Calculated properties

GFN1-xTB (tight binding) gives AlB4N5 (I-4) a reciprocal of the direction-averaged inverse hole effective mass of 0.868 m_e, a Hill-averaged shear modulus G_H of 217.5 GPa, a Young's modulus E in the Hill approximation of 524.9 GPa, a C11 of 555.4 GPa and a C12 of 147.1 GPa. PET-MAD-S 1.6 (machine-learned potential) gives orthorhombic lead mercury tin sulfide (PbHg2SnS4) (Pmmm) an average volume per atom of 23.3 A^3/atom. BEEF-vdW gives orthorhombic ordered W1.5Mo0.5Si (Fmm2) (uniaxial [100] strain of -1%) a density of states N(E) averaged over approximately E_F ± 0.2 eV of 0.642 states/eV per atom, an E_strain of 1.539 meV/atom and a uniaxial tensile stress (negative in compression) of -3.246 GPa. DFT (PBEsol) predicts that monoclinic Ti2CN (C2/m) (uniaxial [100] strain of +1.5%) has a density of states N(E) averaged over approximately E_F ± 0.2 eV of 0.321 states/eV per atom, an E_strain of 2.929 meV/atom and a uniaxial tensile stress (negative in compression) of 7.068 GPa. PBEsol+DMFT gives cubic Ti3Ni intermetallic (Pm-3n) a largest lasting magnetic moment of any d shell in the paramagnetic regime of 0.212 μB, a highest instantaneous on-site magnetic moment of the d electrons of 1.660 μB and a mass enhancement factor of 1.239. LDA (VWN) predicts that tetragonal MnCo2Al2Ga2 intermetallic (P4mm) has a density of states N(E) averaged over approximately E_F ± 0.4 eV of 0.659 states/eV per atom, a spin polarization around the Fermi energy of -31.38 % and a maximum atom-resolved spin moment of 1.424 μB. rev-vdW-DF2 gives hexagonal Kr (P6_3/mmc) a reciprocal of the direction-averaged inverse hole effective mass of 2.090 m_e. DFT (PBEsol) predicts that tetragonal yttrium manganese carbide (YMn2C2) (I4/mmm) (ferromagnetic) has a calculated band-gap energy of 0.00 eV. HSE06 hybrid DFT predicts that tetragonal Fe7Pt intermetallic (I4/mmm) has an average volume per atom of 13.1 A^3/atom. DFT-LDA gives monoclinic Sc2FeRu3C2P2 (Cm) a density of states N(E) averaged over approximately E_F ± 0.2 eV of 0.403 states/eV per atom. MACE-MPA-0 (machine-learned potential) gives monoclinic niobium lead oxide (Nb2PbO6) (C2/c) (remark: without LO-TO splitting) a maximum zone-center phonon frequency (no LO-TO splitting) of 819 cm-1. HSE06 hybrid DFT predicts that orthorhombic strontium zirconium oxide (Sr4Zr4O11) (Amm2) has a calculated band-gap energy of 1.05 eV. DFT (PBEsol) gives orthorhombic scandium tantalum oxide (ScTa3O9) (Pnma) a reciprocal of the direction-averaged inverse hole effective mass of 1.646 m_e, a Hill-averaged shear modulus G_H of 86.02 GPa, a Young's modulus E in the Hill approximation of 215.9 GPa, a ν_H of 0.255 and a longitudinal acoustic velocity (polycrystalline average) of 5.559 km/s. SevenNet-l3i5 (machine-learned potential) gives tetragonal molybdenum nickel silicide (MoNi2Si2) (I4/mmm) (remark: without LO-TO splitting) a maximum zone-center phonon frequency (no LO-TO splitting) of 599 cm-1. rVV10 predicts that C10H22MnN4O16P4 (P-1) has a calculated band-gap energy of 2.20 eV. DFT (PBEsol) gives monoclinic ordered Rb1.5K0.5BePb (Pm) an effective mass of electrons of 0.19 m_e. r2SCAN meta-GGA gives tetragonal TaSi5C6 (P-4m2) a heat of formation of -0.18 eV per atom. HSE12 gives monoclinic magnesium zinc cadmium oxide (Mg4ZnCdO6) (C2) (uniaxial [010] strain of +1%) a calculated band-gap energy of 4.14 eV. Experiment gives Co (P63/mmc) a saturation moment per atom of 1.715 μB (single crystal, Magnetic balance from -183 degC up). SOGGA gives hcp Co (P63/mmc) (spins 90° spiral) a magnetization M of 0.00 μB per atom. r2SCAN meta-GGA predicts that tetragonal Ba2CuFeO3S (P4/nmm) has a length of lattice vector a of 4.010 Å, a lattice constant c of 16.51 Å, a density of 5.931 g/cc, a mean NN distance of 2.262 Å, a shortest O–neighbor distance in the first coordination shell of 1.891 Å and a longest O bond length in the first coordination shell of 2.034 Å. HSE06 hybrid DFT gives trigonal ordered Cd0.125Mg0.875S0.75Se0.25 (P3m1) (+3% biaxial (0001) strain at constant perpendicular cell length) an effective mass of electrons of 0.27 m_e. DFT (PBEsol) gives monoclinic manganese tantalum sulfide (Mn2TaS4) (C2/m) a heat of formation of -0.77 eV per atom. HSE06 hybrid DFT gives YAg2Ga2 (I4/mmm) (remark: doubtful: the cell is unstable against strain in DFT) a C11 of 68.69 GPa, a C12 of 95.33 GPa, a C13 of 74.15 GPa, a C33 of 103.7 GPa and a C44 of 28.80 GPa. SCAN gives rhombohedral vanadium selenide (V2Se3) (R-3c) a density of states N(E) averaged over approximately E_F ± 0.2 eV of 0.827 states/eV per atom.